Computed values

Compound & Space group & System & Functional & Remark & Result & measured \\
\hline
Sr2CdZnO2Te2 & P3m1 & - & vdW-DF-cx & - & mean electron mass 0.19 electron masses & - \\
CaPb3 & No. 221 & (001) biaxial strain, ε = -3% & PET-OMat-S (machine-learned potential) & - & volume 30.1 Å³ per atom & unstrained CaPb3 (Pm-3m): volume = 29.25 Å³/atom (diffraction) \\
ScHf2NbO8 & No. 119 & - & AM05 & - & hole mass (harmonic mean over directions) 2.646 m_e & - \\
Ti3Au3Zn3Al2Ga & P-1 & P-1 order with 44% unlike pairs & r2SCAN meta-GGA & - & density of states within about 0.4 eV of the Fermi level 0.548 states/eV per atom; energy relative to the P-1 order with 67% unlike pairs -1.789 meV/atom & - \\
In4NAs3 & No. 25 & (001) biaxial strain, ε = -0.75% & r2SCAN meta-GGA & - & lattice constant a 4.084 Å; lattice constant b 8.265 Å; lattice constant c 5.809 Å; density 5.912 g/cm³; mean distance to the nearest neighbour 2.408 Å; shortest distance from In to its first shell of neighbours 2.199 Å & - \\
Zn4MnSe4Te & No. 82 & - & r2SCAN+rVV10 & - & volume 24.0 Å³ per atom & - \\
PbGe3O8 & No. 12 & keeping the SnGe3O8 lattice & DFT-LDA & - & hole mass (harmonic mean over directions) 1.407 m_e & - \\
ZnPd2In & P63/mmc & - & PET-OMat-S (machine-learned potential) & without LO-TO splitting & top optical phonon 190 cm⁻¹ & - \\
MgZr2Pt4Zn & R3m & R3m order with 25% unlike pairs & r2SCAN+SOC & doubtful: it includes the strain energy of another functional's geometry & energy relative to the R-3m order with 100% unlike pairs 59.69 meV/atom & - \\
Cu3Se2 & No. 155 & pressure: 16 GPa & HISS & - & calculated band gap 0.00 eV & - \\
Ca2WSeO8 & No. 13 & - & N12-SX & - & calculated band gap 6.00 eV & - \\
SrPtGa2Si & No. 107 & pressure: 2.5 GPa & HLE17 & - & density of states within about 0.2 eV of the Fermi level 0.368 states/eV per atom & - \\
GaAl4BAs6 & P3m1 & - & r2SCAN meta-GGA & - & lattice constant a 3.921 Å; lattice constant c 19.28 Å; density 4.127 g/cm³; mean distance to the nearest neighbour 2.357 Å & - \\
Ni5Sn2 & No. 123 & keeping the Pt5Sn2 lattice & optB86b-vdW & - & density of states within about 0.2 eV of the Fermi level 0.684 states/eV per atom & - \\
CaInI3 & R3m & - & HSE06 hybrid DFT & - & density 3.684 g/cm³; mean distance to the nearest neighbour 3.144 Å; lattice constant a 8.663 Å; lattice constant c 11.14 Å; mean distance from the I site to its 3 nearest neighbours 3.187 Å & - \\
Hf3PtSe8 & No. 2 & ordered, space group P-1 & BEEF-vdW & doubtful: it includes the strain energy of another functional's geometry & energy of formation -1.01 eV per atom & - \\